DFT results

With r²SCAN+rVV10, we obtain for AlNaTe2 (I4/mcm) (at 300 kelvin) a cutoff frequency for 50% of the phonon heat transport of 52 cm^-1 and a cutoff frequency for 90% of the phonon heat transport of 324 cm^-1.
Calculations on Sm3NaGeS7 (P6_3) with DFT-r2SCAN yield a Froehlich coupling parameter of the electron polaron of 1.68, a polaronic binding energy of a conduction electron of 55 meV, a polaron mass for electrons of 1.1 m₀, a Fröhlich α (holes) of 2.24, a polaron binding energy for holes of 74 meV and a m* (hole polaron) of 2.2 m₀.
Calculations on BaAu2S4O16 (C2/m) with DFT-r2SCAN yield a position of the strongest infrared absorption band of 858 cm^-1, an integrated IR intensity (strongest peak) of 5671 km/mol, a total IR intensity of 14364 km/mol and a highest polar longitudinal optical phonon frequency of 1341 cm^-1.
With DFT-r2SCAN, we obtain for 2H-copper aluminum dioxide (at 600 kelvin) a lattice contribution to the thermal conductivity of 26 W/(m K), a κL (isotopically pure) of 26 W/(m K), a κph with boundary scattering for 100 nm grains of 17 W/(m K), a phononic thermal diffusivity of 6.9 mm²/s, a CV of 3.79 MJ/(m³ K) and an anharmonic phonon linewidth as a percentage of phonon frequency (weighted by heat capacity) of 4.2.
Calculations on CsFeBr4 (Pnma) with r²SCAN+U+rVV10 and HSE06 yield a position of the strongest infrared absorption band of 282 cm^-1, an integrated IR intensity (strongest peak) of 140 km/mol, a total IR intensity of 476 km/mol and a highest polar longitudinal optical phonon frequency of 318 cm^-1.
With r²SCAN with spin–orbit coupling, we obtain for ZrCuBiS4 (Imma) (remark: The undoped crystal's own electrons and holes change the coefficient by 10 μV/K or more up to 10¹⁹ per cm³ at 600 K and up to 10²⁰ at 900 K, and the second set's often at heavier doping and lower temperature too. Those values, of which some even have their sign reversed, hang on the gap, and on giving electrons and holes the same relaxation time. r2SCAN usually makes a gap too narrow. HSE06 gives these bands a gap of 0.87 eV) an intrinsic Seebeck coefficient along the c axis at 300 K of 207 uV/K, an intrinsic Seebeck coefficient along the c axis at 600 K of 213 uV/K and an intrinsic Seebeck coefficient along the c axis at 900 K of 202 uV/K.
Calculations on IrSi3As2 (P1) with DFT-r2SCAN yield a Froehlich coupling parameter of the electron polaron of 0.098, a polaronic binding energy of a conduction electron of 3.4 meV, a polaron mass for electrons of 0.28 m₀, a Fröhlich α (holes) of 0.119, a polaron binding energy for holes of 4.1 meV and a m* (hole polaron) of 0.51 m₀.
Calculations on free holes in distrontium titanate (Sr2TiO4) (P2_1/c) with r²SCAN with spin–orbit coupling (remark: The holes are so heavy that they may hop rather than move in bands, which the calculation assumes) yield a Seebeck coefficient at 600 K and a carrier concentration of 1e+18 cm⁻³ of 780 uV/K, a Seebeck coefficient at 600 K and a carrier concentration of 1e+19 cm⁻³ of 582 uV/K, a Seebeck coefficient at 600 K and a carrier concentration of 1e+20 cm⁻³ of 384 uV/K and a Seebeck coefficient at 600 K and a carrier concentration of 1e+21 cm⁻³ of 188 uV/K.
With r²SCAN+rVV10, we obtain for tetrapotassium decachloro-μ-oxodiruthenate (K4Ru2OCl10) (I4/mmm) an average on-site force constant of K of 27 N/m, an average on-site force constant of Ru of 435 N/m, an average on-site force constant of O of 412 N/m and an average on-site force constant of Cl of 83 N/m.
With DFT-HSE06, we obtain for Bi2CaO4 (C2/m) an electronic part of the relative permittivity (εel) of 4.45, a refr. index of 2.11, a n_max − n_min of 0.329, a below-bandgap Fresnel reflectance of 0.127 and an electronic polarizability volume of 15.1 Å³ per formula unit.
Calculations on calcium closo-dodecaborate (CaB12H12) (C2/c) with DFT-r2SCAN yield an average on-site force constant of Ca of 71 N/m, an average on-site force constant of B of 446 N/m and an average on-site force constant of H of 152 N/m.
With DFT-r2SCAN, we obtain for TaMg2LaN4 (Pmn2_1) a single-crystal elastic constant C44 of 41.8 GPa, a single-crystal elastic constant C55 of 63.5 GPa and a single-crystal elastic constant C66 of 55.9 GPa.
With DFT-r2SCAN, we obtain for CuMg2(PO4)2 (P-1) (at 600 K) a frequency ω at which the normalized cumulative κL of 100 nm grains reaches 50% of 101 cm^-1 and a frequency ω at which the normalized cumulative κL of 100 nm grains reaches 90% of 263 cm^-1.
With DFT-r2SCAN, we obtain for Al2S3 (Cc) (at 300 K) a lattice contribution to the thermal conductivity parallel to a of 9.9 W/(m K), a κL,b of 7.6 W/(m K) and a lattice thermal conductivity κl in the c direction of 13 W/(m K).
With DFT-HSE06, we obtain for Na3YBr6 (P21/c) an electronic part of the relative permittivity (εel) of 3.03, a refr. index of 1.74, a n_max − n_min of 0.011, a below-bandgap Fresnel reflectance of 0.073 and an electronic polarizability volume of 27.6 Å³ per formula unit.
Calculations on Cu4Tl3NaTe2O12 (C2/m) (at 300 kelvin) with DFT-r2SCAN yield a frequency ω at which the normalized cumulative κL of 100 nm grains reaches 50% of 144 cm^-1 and a frequency ω at which the normalized cumulative κL of 100 nm grains reaches 90% of 391 cm^-1.
With r²SCAN with spin–orbit coupling, we obtain for Cu2CaP2 (I4/mmm) (remark: The undoped crystal's own electrons and holes change the coefficient by 10 μV/K or more up to 10²¹ per cm³ at 300 K, up to 10²¹ at 600 K and up to 10²¹ at 900 K, and the second set's often at heavier doping and lower temperature too. Those values, of which some even have their sign reversed, hang on the overlap, and on giving electrons and holes the same relaxation time. r2SCAN can close a real gap) a Sa (undoped, 300 K) of -8 uV/K, a Sa (undoped, 600 K) of -9 uV/K, a Sa (undoped, 900 K) of -9 uV/K, an intrinsic Seebeck coefficient along the c axis at 300 K of -13 uV/K, an intrinsic Seebeck coefficient along the c axis at 600 K of -36 uV/K and an intrinsic Seebeck coefficient along the c axis at 900 K of -51 uV/K.
Calculations on MnCaO2 (Pmmn) with r²SCAN+U yield an rms displacement of Ca along the a axis at 298 K of 0.069 Å, an RMS atomic displacement (Ca, b axis, 298 K) of 0.069 Å, an rms displacement of Ca along c at 298 K of 0.072 Å, an rms displacement of Mn along the a axis at 298 K of 0.080 Å, an RMS atomic displacement (Mn, b axis, 298 K) of 0.093 Å and an rms displacement of Mn along c at 298 K of 0.076 Å.
Calculations on cadmium monosulfide (CdS) (P6_3mc) with r²SCAN+rVV10 yield an average frequency weighted by the Cd partial VDOS of 100 cm^-1 and an average frequency weighted by the S partial VDOS of 249 cm^-1.
With DFT-r2SCAN, we obtain for Zr5Hf (P6/mmm) a resistivity temperature coefficient α at 300 K of 0.35 % per K, a resistivity ρ at T = 77 K of 6.5 μΩ cm, a 8 nm wire resistivity at 300 K along the best of three axes of 53 μΩ cm, an electronic mean free path λ at T = 300 K weighted by contribution to the current of 4.3 nm, a Drude momentum relaxation time at 300 K of 8.9 fs and a carrier thermal conductivity at 300 K according to the Wiedemann–Franz law of 19 W/(m K).
With DFT-r2SCAN, we obtain for Na5Ho4Si4O16F (I-4) a specific heat cv at 298 K of 0.475 J/(g K).
With DFT-r2SCAN, we obtain for scandium zirconate (Sc4Zr3O12) (P-1) (at 300 kelvin) a cutoff frequency for 50% of the phonon heat transport of 59 cm^-1 and a cutoff frequency for 90% of the phonon heat transport of 190 cm^-1.
When MnNaAs (P4/nmm) is measured, the volume is 20.87 Å³/atom (diffraction). Calculations on MnNaAs (P4/nmm) with DFT-r2SCAN yield an average volume per atom of 20.5 Å3/atom.
Calculations on electrons in the conduction band of InPt2Zr2Sb (I-42d) with r²SCAN with spin–orbit coupling (remark: The undoped crystal's own electrons and holes change the coefficient by 10 μV/K or more up to 10¹⁸ per cm³ at 900 K, and the second set's often at heavier doping and lower temperature too. Those values hang on the gap, and on giving electrons and holes the same relaxation time. HSE06 gives these bands a gap of 1.16 eV) yield a peak τ-scaled power factor σS²/τ at 300 K of 14 ×10¹⁰ W/(m K² s), a peak τ-scaled power factor σS²/τ at 600 K of 30 ×10¹⁰ W/(m K² s) and a peak τ-scaled power factor σS²/τ at 900 K of 48 ×10¹⁰ W/(m K² s).